BaAlGeH (P3m1): calculated and measured properties

### Lattice constant a
| source | value | notes |
|---|---|---|
| DFT-PBEsol | 4.328 Å | calculated |
| measured | 4.344 Å | 295 K, powder X-ray diffraction |
| measured | 4.345 Å | 300 K, diffraction |
| measured | 4.345 Å | powder diffraction |

### Lattice constant c
| source | value | notes |
|---|---|---|
| DFT-PBEsol | 5.092 Å | calculated |
| measured | 5.212 Å | 295 K, powder X-ray diffraction |

### Volume
| source | value | notes |
|---|---|---|
| r2SCANh | 21.43 Å³/atom | calculated |
| PET-OMAD-S (machine-learned potential) | 20.75 Å³/atom | calculated |
| DFT-r2SCAN | 21.52 Å³/atom | calculated |
| MS2 | 21.31 Å³/atom | calculated |
| RPBE | 22.63 Å³/atom | calculated |
| DFT-PBE | 21.75 Å³/atom | calculated |
| revPBE | 22.42 Å³/atom | calculated |
| r2SCAN+rVV10 | 21.23 Å³/atom | calculated |
| SevenNet-0 (machine-learned potential) | 22.1 Å³/atom | calculated |
| PET-MAD-S 1.6+D3(BJ) (machine-learned potential) | 21.14 Å³/atom | calculated |
| DFT-PBEsol | 20.65 Å³/atom | calculated |
| DFT-HSE06 | 21.38 Å³/atom | calculated |
| DFT (LDA) | 20.11 Å³/atom | calculated |
| PBE+D3(BJ) | 20.88 Å³/atom | calculated |
| measured | 21.32 Å³/atom | 300 K, diffraction |

### Highest zone-center phonon (calculated without LO-TO splitting)
| source | value | notes |
|---|---|---|
| DFT-r2SCAN | 1322 cm⁻¹ | calculated |
| PBE+D3(BJ) | 1271 cm⁻¹ | calculated |
| PET-OMAD-S (machine-learned potential) | 1229 cm⁻¹ | calculated |
| DFT-PBEsol | 1244 cm⁻¹ | calculated |
| PET-MAD-S 1.6 (machine-learned potential) | 1305 cm⁻¹ | calculated |
| measured | 1250 cm⁻¹ | powder, infrared and inelastic neutron scattering |